First-principles data

triclinic RuPb4P4 (space group P1)
functional: r2SCAN meta-GGA
calculated energy gap: 0.00 eV

tetragonal TiPd2 (space group I4/mmm), -3% strain applied along the [001] axis
functional: DFT (PBEsol)
calculated energy gap: 0.00 eV

monoclinic CdHg3SSe2Te (space group Cm)
functional: LAK
remark: doubtful: so small a gap may close between the k-points
calculated energy gap: 0.04 eV

tetragonal LaY4Cu (space group P4/mmm)
functional: SG4
calculated energy gap: 0.00 eV

tetragonal LuScCu2O2Te2 (space group P4mm)
functional: DFT (PBEsol)
calculated energy gap: 0.54 eV

rhombohedral boron nitride, +2% strain along the [11-20] axis, no transverse cell relaxation
functional: sX-LDA
calculated energy gap: 4.90 eV
measured: unstrained BN (3-layer polytype, R3m): optical gap 5.95 eV (8 K, micro-photoluminescence)

tetragonal Ba2SrRuO6 (space group I4/m), -1.5% biaxial strain parallel to (001)
functional: HSE06 hybrid DFT
remark: not the ground state; doubtful
calculated energy gap: 0.74 eV

CaPdRuGe2 (space group I-4m2)
functional: HSE06 hybrid DFT
calculated energy gap: 0.00 eV

beta-tellurium(VI) oxide
functional: TM
calculated energy gap: 1.59 eV
measured: band gap 3.25 eV (VF3-type rhombohedral (phase I, beta-TeO3), powder)

MgHg3STe3 (space group Amm2)
functional: LAK
calculated energy gap: 0.00 eV

monoclinic Hf3TiO8 (space group C2/m), -0.8% biaxial strain parallel to (001)
functional: DFT-LDA
calculated energy gap: 2.50 eV

rhombohedral CdSe (cadmium(II) selenide) (space group R3m)
functional: optB88-vdW
calculated energy gap: 0.49 eV
measured: CdSe (P63mc): band gap 1.75 eV (n-type)

orthorhombic CsAuS (space group Cmcm)
functional: r²SCAN0
calculated energy gap: 3.67 eV

Ca5Ga (space group P4/mmm)
functional: HSE06 hybrid DFT
calculated energy gap: 0.00 eV

tetragonal MgIn2Se4 (magnesium indium selenide) (space group I-42m), +1.6% biaxial strain parallel to (110)
functional: HSE06 hybrid DFT
calculated energy gap: 1.89 eV

monoclinic Na2CaHfTe4 (space group P2/m), -0.8% biaxial strain parallel to (001)
functional: HISS+SOC
calculated energy gap: 0.86 eV